Calculated properties

Calculations on Hf₂MoFe₃ (R3̄m, rhombohedral) with DFT-r2SCAN (remark: not the ground state) yield a length of lattice vector a of 5.047 Å and a c-axis length of 12.55 Å.

Calculations on Au4In2Sb (P21/m) with DFT-r2SCAN yield a length of lattice vector a of 6.506 Å, a b-axis length of 5.599 Å and a c-axis length of 8.695 Å.

Calculations on Al-site Hg (Hg_Al) (8-fold site) in Rh₂PdAl₃ (P4/mmm, tetragonal) (8.33% Hg substitution) with DFT-r2SCAN yield a length of lattice vector a of 2.986 Å, a c-axis length of 9.360 Å, an avg. dopant–NN distance (8 neighbors) of 2.711 Å and a volumetric strain based on volume per atom of 2.498 %.

Calculations on β-ZnMoO₄ with DFT-HSE06 yield a length of lattice vector a of 4.704 Å, a b-axis length of 5.772 Å, a c-axis length of 4.868 Å, a mass per unit volume of 5.662 g/cm3, an average nearest-neighbour interatomic distance of 1.841 Å and a mean Zn–neighbor distance (6 nearest neighbors) of 2.135 Å. Experimentally, ZnMoO4 (P2/c) has a = 4.699, b = 5.749, c = 4.904 Å (powder X-ray diffraction, on the paper's own axes). Experimentally, ZnMoO4 (P-1) has a density of 4.34 g/cm³.

Calculations on Pt substituting for Rh in HfRh2Ga (I4/mmm) (1 in 16) with DFT-r2SCAN yield a length of lattice vector a of 4.189 Å, a c-axis length of 6.994 Å, an avg. dopant–NN distance (12 neighbors) of 2.822 Å and a volumetric strain based on volume per atom of 0.403 %.

Calculations on TiPt₂Ga (Pmmn, orthorhombic) with DFT-r2SCAN yield a length of lattice vector a of 4.620 Å, a b-axis length of 5.514 Å and a c-axis length of 4.715 Å.

With DFT-r2SCAN, we obtain for Ta-site Na (Na_Ta) in CrSi2-type TaGe₂ (16.7% Na substitution) a length of lattice vector a of 4.970 Å, a c-axis length of 6.895 Å, an avg. dopant–NN distance (10 neighbors) of 2.824 Å and a volumetric strain based on volume per atom of 2.260 %.

Calculations on Mg2CuTeO6 (P1) with DFT-r2SCAN yield a length of lattice vector a of 5.015 Å, a b-axis length of 5.213 Å and a c-axis length of 5.336 Å.

Calculations on Si substituting for C in Ta2AlC MAX phase (P63/mmc) (1 in 8) with DFT-r2SCAN yield a length of lattice vector a of 3.117 Å, a c-axis length of 13.96 Å, an avg. dopant–NN distance (6 neighbors) of 2.338 Å and a volumetric strain based on volume per atom of 2.951 %.

With DFT-r2SCAN, we obtain for BaAl₂Se₂Te₂ (Cccm, orthorhombic) a length of lattice vector a of 6.517 Å, a b-axis length of 11.89 Å and a c-axis length of 11.92 Å.

With DFT-r2SCAN, we obtain for Sc-site In (In_Sc) (12-fold site) in Y₂Sc₂O (P4/mmm, tetragonal) (site fraction 1/12) a length of lattice vector a of 5.058 Å, a c-axis length of 4.248 Å, an avg. dopant–NN distance (12 neighbors) of 3.406 Å and a volumetric strain based on volume per atom of -0.819 %.

Calculations on SbSeCl (C2/m, monoclinic) with HSE06+D3 yield a length of lattice vector a of 12.72 Å, a b-axis length of 3.944 Å, a c-axis length of 8.614 Å, a mass per unit volume of 4.627 g/cm3, an average nearest-neighbour interatomic distance of 2.665 Å and a conventional unit cell angle β of 128.3 deg.

With DFT-r2SCAN, we obtain for a two-dimensional structure of Zr₂Se₃Te a length of lattice vector a of 3.866 Å, a b-axis length of 6.690 Å and a thickness excluding van der Waals radii of 3.385 Å.

Calculations on S-site Cl (Cl_S) in Zr₂AgS₄ (Fd3̄m, cubic) (site fraction 1/32) with DFT-r2SCAN yield a length of lattice vector a of 10.73 Å, an avg. dopant–NN distance (4 neighbors) of 2.785 Å and a volumetric strain based on volume per atom of 0.248 %.

Calculations on Ta4Mo2RuCo (R-3m) with DFT-r2SCAN yield a length of lattice vector a of 4.477 Å and a c-axis length of 21.94 Å.

Calculations on Mg₂SeTe (R3m, rhombohedral) with DFT-HSE06 yield a length of lattice vector a of 4.385 Å and a c-axis length of 21.55 Å.

With DFT-r2SCAN, we obtain for Sc-site Lu (Lu_Sc) (8-fold site) in Sc₅Ge₃ (P6₃/mcm, hexagonal) (site fraction 1/20) a length of lattice vector a of 7.957 Å, a c-axis length of 5.936 Å, an avg. dopant–NN distance (8 neighbors) of 2.922 Å and a volumetric strain based on volume per atom of 0.811 %.

Calculations on S-site Sb (Sb_S) (site 1 of 3) in hexagonal Ga₂S₃ (site fraction 1/18) with DFT-r2SCAN yield a length of lattice vector a of 6.496 Å, a c-axis length of 18.38 Å, an avg. dopant–NN distance (3 neighbors) of 2.600 Å and a volumetric strain based on volume per atom of 1.608 %.

Calculations on N-site C (C_N) (next to 2 Ga and 2 In) in InGa₄N₅ (Imm2, orthorhombic) (site fraction 1/15) with DFT-HSE06 yield a length of lattice vector a of 3.218 Å, a b-axis length of 16.40 Å, a c-axis length of 4.620 Å, an avg. dopant–NN distance (4 neighbors) of 2.080 Å and a volumetric strain based on volume per atom of 0.671 %.

Calculations on Si-site Mg (Mg_Si) (site 3 of 7) in 21R-SiC (3.57% Mg substitution) with DFT-r2SCAN yield a length of lattice vector a of 3.088 Å, a c-axis length of 53.19 Å, an avg. dopant–NN distance (4 neighbors) of 2.101 Å and a volumetric strain based on volume per atom of 1.245 %.

With DFT-r2SCAN, we obtain for Cu-site In (In_Cu) in stannite Cu₂HgSiTe₄ (I4̄2m, tetragonal) (site fraction 1/8) a length of lattice vector a of 6.314 Å, a c-axis length of 11.68 Å, an avg. dopant–NN distance (4 neighbors) of 2.876 Å and a volumetric strain based on volume per atom of 3.919 %.

With DFT-r2SCAN, we obtain for layered perovskite Sr₂RuO₄ a length of lattice vector a of 3.856 Å, a c-axis length of 12.82 Å, a mass per unit volume of 5.926 g/cm3, an average nearest-neighbour interatomic distance of 2.119 Å and a mean Ru–neighbor distance (6 nearest neighbors) of 1.979 Å. Measurements on Sr2RuO4 (I4/mmm) find a = 3.87, c = 12.74 Å (K2NiF4 type) and a density of 5.911 g/cm³ (K2NiF4 type).

With DFT-r2SCAN, we obtain for Ba₂CaTaO₆ (C2/m, monoclinic) a length of lattice vector a of 10.42 Å, a b-axis length of 6.004 Å, a c-axis length of 6.052 Å, a mass per unit volume of 6.365 g/cm3, an average nearest-neighbour interatomic distance of 2.170 Å and a conventional unit cell angle β of 125.4 deg.

With DFT-PBEsol, we obtain for Pd-site Au (Au_Pd) in VPdNi₄ (F4̄3m, cubic) (site fraction 1/4) a length of lattice vector a of 6.521 Å, an avg. dopant–NN distance (16 neighbors) of 2.752 Å and a volumetric strain based on volume per atom of 0.684 %.

Calculations on Al substituting for B in Fe5B2Si (I4/mcm) (1 in 8) with DFT-r2SCAN yield a length of lattice vector a of 5.649 Å, a c-axis length of 10.20 Å, an avg. dopant–NN distance (9 neighbors) of 2.324 Å and a volumetric strain based on volume per atom of 3.227 %.

With DFT-r2SCAN, we obtain for Pt substituting for Ir (4-fold site) in La2Ir3AgSb4 (P-4m2) (1 in 12) a length of lattice vector a of 4.636 Å, a c-axis length of 10.52 Å, an avg. dopant–NN distance (4 neighbors) of 2.781 Å and a volumetric strain based on volume per atom of 0.286 %.

Calculations on NaLi2BiBr6 (R3) with DFT-r2SCAN yield a length of lattice vector a of 7.103 Å and a c-axis length of 19.39 Å.

Calculations on O-site Cl (Cl_O) in Ba₂YbReO₆ (Fm3̄m, cubic) (site fraction 1/24) with DFT-r2SCAN yield a length of lattice vector a of 8.421 Å, a mean distance between the dopant and the closest atom of 2.286 Å and a volumetric strain based on volume per atom of 3.066 %.

Calculations on IrCuAl₂ (Cmme, orthorhombic) with DFT-r2SCAN yield a length of lattice vector a of 5.073 Å, a b-axis length of 8.055 Å and a c-axis length of 5.203 Å. As measured, IrCuAl2 (Cmme) has a = 5.065 Å (X-ray powder diffraction, on the paper's own axes).

Calculations on Ge-site Al (Al_Ge) in YZrGe (I4/mmm, tetragonal) (site fraction 1/10) with DFT-r2SCAN yield a length of lattice vector a of 4.162 Å, a c-axis length of 16.01 Å, an avg. dopant–NN distance (9 neighbors) of 3.035 Å and a volumetric strain based on volume per atom of 0.699 %.

Calculations on Ti-site Ta (Ta_Ti) in L21 TiCu₂Al (site fraction 1/8) with DFT-r2SCAN yield a length of lattice vector a of 5.989 Å, an avg. dopant–NN distance (8 neighbors) of 2.622 Å and a volumetric strain based on volume per atom of 0.449 %.

With DFT-r2SCAN, we obtain for Ta₆NbN₇ (Amm2, orthorhombic) a length of lattice vector a of 2.884 Å, a b-axis length of 20.57 Å and a c-axis length of 5.090 Å.